First-principles data

## AlB3N2P2 (space group Pmm2)
GFN1-xTB (tight binding) results
remark: without LO-TO splitting
highest-frequency Γ mode without LO–TO splitting: 1295 cm^-1

## zirconium germanate (space group Pmn21)
MACE-MPA-0+D3(BJ) (machine-learned potential) results
remark: without LO-TO splitting
highest-frequency Γ mode without LO–TO splitting: 751 cm^-1
measured: ZrGeO4 (I41/a): highest zone-centre phonon = 802 cm⁻¹ (powder, Raman spectroscopy)